DFT results

Formula	Space group	Case	Theory	Remark	Atomic volume [A^3/atom]	experiment
trigonal Co₃PdFe₂	P3m1	-	revPBE	-	12	-
NiAs-type MoN	P63/mmc	+1.5% uniaxial strain along [1-100]	PET-MAD-S 1.6 (machine-learned potential)	-	10	unstrained MoN (P63mc): volume = 10.01 Å³/atom (diffraction)
hexagonal rubidium magnesium fluoride	P6₃/mmc	+1.2% biaxial strain in the (0001) plane	PBEsol	-	14	-
cristobalite-type boron phosphate	-	-	r²SCAN	-	11	volume = 10.38 Å³/atom (diffraction)
monoclinic Sn₅O₆	P2₁/c	-	PBE+D3(BJ)	-	17	-
cubic cadmium osmate	Fd3̄m	-2% uniaxial strain along [111]	PBEsol	-	12	-
orthorhombic Ag₅CuSn₂	Pmm2	-3% biaxial strain in the (010) plane	PET-OMat-S (machine-learned potential)	-	18	-
cubic Li₃SrAlTe₄	P4̄3m	-2% biaxial strain in the (001) plane	PET-OMat-S (machine-learned potential)	-	31	-
Ca2TiVO6	P4/mmm	at 4.5 GPa	CHGNet 0.3.0 (machine-learned potential)	-	11	-
tetragonal BaFe₂ZrO₆	P4/mmm	-	PBEsol	-	11	-
tetragonal GeSc₂Se₂Te₂	I4̄m2	-3.6% biaxial strain in the (001) plane	PET-OMat-S (machine-learned potential)	-	25	-
rock-salt sodium fluoride	-	-	LDA	-	11	volume = 12.49 Å³/atom (341 K, diffraction)
monoclinic Sc₂InN₃	C2/m	-	SevenNet-0 (machine-learned potential)	-	12	-
europium-intercalated graphite (EuC₆)	-	-	PBEsol	-	11	-
monoclinic PtNi₃Si₄	Pm	+0.75% biaxial strain in the (001) plane	SevenNet-l3i5 (machine-learned potential)	-	13	-
tetragonal Fe₃Co₂Ni	P4/mmm	-	PBE	-	12	-
orthorhombic TiNbMo₂	Imm2	+1.6% biaxial strain in the (001) plane	PET-OMat-S (machine-learned potential)	-	17	-
zinc-blende indium nitride	-	-	GFN1-xTB (tight binding)	-	17	InN (P63mc): volume = 15.39 Å³/atom (diffraction)
cubic Mg₂AgCd	Fm3̄m	at 2 GPa	PBEsol	-	18	-
rhombohedral La₂MnFeO₆	R3̄	+1% uniaxial strain along [0001]	PET-OMat-S (machine-learned potential)	not the ground state	13	-
trigonal ordered Cd₀.₅Zn₀.₅Te	P3m1	+1.5% biaxial strain in the (0001) plane	PET-OMAD-S (machine-learned potential)	-	32	-
tetragonal CuNi	P4/mmm	-	PET-OMat-S (machine-learned potential)	-	11	-
orthorhombic ordered HfGa₀.₅Al₀.₅	Cmmm	+2% biaxial strain in the (010) plane	LDA	-	18	-
orthorhombic ordered PbHf₀.₅Ti₀.₅O₃	Pmm2	+0.5% biaxial strain in the (001) plane	PET-MAD-S 1.6 (machine-learned potential)	-	14	-
monoclinic AlGaHfMoO₈	Cm	+2.4% biaxial strain in the (010) plane	r²SCAN	-	13	-
B20 cobalt monogermanide	-	-	LDA	-	12	-
tetragonal Ba₃Ti₂SnO₉	P4/mmm	+1.6% biaxial strain in the (100) plane	PBE	-	14	-
rhombohedral BePdF₆	R3̄	-	SevenNet-l3i5 (machine-learned potential)	-	10	-
Janus SnSSe	P3m1	-	PBE+D3(BJ)	doubtful	24	-
Ga4S3Te3	Immm	-	MACE-MPA-0 (machine-learned potential)	doubtful: it relaxed to a cell whose proportions differ from the given one's by over 8%	23	-
trigonal GeBi₂Sb₂Te₇	P3̄m1	+1% biaxial strain in the (0001) plane	rev-vdW-DF2	-	33	-
Fe4CoB2Si	I4/mcm	-	PBE	-	10	-